Task: estimate the vdW-DF result for SrSnSe2 [Cm].
Answer: hole mass (harmonic mean over directions) 0.157 m_e

Task: estimate the MS1 result for Al3Se2 [R-3m].
Answer: formation energy -0.26 eV per atom

Q: What does rev-vdW-DF2 give for TiSn4S10 [P-3m1] (remark: doubtful)?
A: The mean electron effective mass is 1.00 electron masses.

Task: estimate the HISS result for Zr8Cr [I4/mmm].
Answer: density of states within about 0.2 eV of the Fermi level 1.176 states/eV per atom

Task: estimate the r2SCAN meta-GGA result for Pd5AuSb [P4/mmm].
Answer: volume 17.1 Å³ per atom

Task: estimate the HSE06+D3(BJ) result for C10H6Tl2F4N4 [C2/m] (at 1 GPa).
Answer: computed smallest direct gap 2.984 eV

Task: estimate the HSE06 hybrid DFT result for Pb4CdSe5 [Immm].
Answer: computed band gap 0.97 eV

Task: estimate the DFT (PBEsol) result for SrTiPb2O6 [P4mm].
Answer: mean electron effective mass 0.30 electron masses

Q: What does DFT-LDA give for Li3N [Pm-3m]?
A: The volume is 14.0 Å³ per atom.
Experimentally, Li3N (P6/mmm) has a volume of 11.36 Å³/atom (diffraction).

Q: What does DFT (PBEsol) give for MnRu2In3 [P4/mmm] (on the lattice of MnCo2In3)?
A: The net magnetic moment is 0.47 μB per atom.

Task: estimate the HSE03 result for Ag2LiSbTe4 [I-42m].
Answer: computed band gap 0.51 eV

Q: What does r2SCAN+rVV10 give for NbV2S5Se [P3m1]?
A: The formation energy is -1.09 eV per atom.

Task: estimate the DFT (PBEsol) result for TiNb5Al2 [P-4m2].
Answer: volume 16.9 Å³ per atom

Task: estimate the DFT-LDA result for C12H18Cd2Cl4N6Te2 [P-1] (remark: doubtful).
Answer: mean electron effective mass 4.23 electron masses

Task: estimate the DD-RSH-CAM result for C5H6N2O5 [P-1] (at 1 GPa).
Answer: computed band gap 5.04 eV

Q: What does DFT (PBEsol) give for CaAuHg3 [I4mm] (on the lattice of CaAuZn3)?
A: The density of states within about 0.2 eV of the Fermi level is 0.385 states/eV per atom, the elastic constant C11 is 137.1 GPa, the elastic constant C12 is 233.4 GPa, the elastic constant C13 is 235.9 GPa, the elastic constant C33 is 322.6 GPa and the elastic constant C44 is -127.7 GPa.

Q: What does r2SCAN meta-GGA give for Ir7Sn [Fm-3m]?
A: The density of states within about 0.2 eV of the Fermi level is 0.724 states/eV per atom.

Task: estimate the DFT (PBEsol) result for ordered Mg0.75Hg0.25Se [Pmm2] (on the lattice of Cd3HgSe4).
Answer: mean electron effective mass 0.14 electron masses

Task: estimate the HSE06 hybrid DFT result for CoNiZnO4 [Imma] (at 5 GPa).
Answer: net magnetic moment 0.14 μB per atom

Task: estimate the r2SCAN meta-GGA result for Cu3Ag [Pmm2] (remark: doubtful).
Answer: mean Fermi velocity 9.840 10⁵ m/s

Task: estimate the HSE12 result for ordered Hg0.2Mg0.8S [I-4].
Answer: computed smallest direct gap 3.775 eV

Task: estimate the HSE06 hybrid DFT result for Sc5Hf3N8 [R-3m].
Answer: computed band gap 0.00 eV

Q: What does DFT (PBEsol) give for Ca2CdPBi [Cmc21]?
A: The onset of strong absorption (10 per μm) is 1.639 eV, the reflectance at 589 nm is 46.51 %, the refractive index at 589 nm is 4.880, the extinction coefficient at 589 nm is 1.384, the refractive index at 193 nm is 0.950 and the extinction coefficient at 193 nm is 1.843.

Task: estimate the HSE06 hybrid DFT result for Hg2PoTe [P4/mmm] (+1% uniaxial strain along [110]).
Answer: computed band gap 0.00 eV

Q: What does r2SCAN meta-GGA give for Zr3Rh2PdAlIn2 [Amm2] (+1% biaxial strain in the (001) plane)?
A: The computed band gap is 0.00 eV.

Task: estimate the r2SCAN meta-GGA result for Au2ZnSiSeTe3 [P1].
Answer: formation energy -0.13 eV per atom

Q: What does DFT (PBEsol) give for BaSrZr3O8 [Cm]?
A: The static dielectric constant is 17.3.

Q: What does MACE-MPA-0 (machine-learned potential) give for Rh3ReAs4 [Pm]?
A: The formation energy is -0.31 eV per atom.

Q: What does DFT (PBEsol) give for Co3Ni4 [I4/mmm] (at 2 GPa)?
A: The change in volume is -0.834 %.

Q: What does DFT (PBEsol) give for CoPt3Ni2Si3 [Imm2] (+1.5% uniaxial strain along [001])?
A: The computed band gap is 0.00 eV.

Q: What does SCAN+rVV10 give for Cd2SnPbPAs3 [P1] (+3% biaxial strain in the (001) plane)?
A: The energy relative to the unstrained cell is 9.607 meV/atom and the mean in-plane stress, positive in tension is 1.799 GPa.

Task: estimate the GW (G₀W₀@PBEsol) result for C38H22 [P2_1/c] (at 2 GPa).
Answer: computed band gap 2.39 eV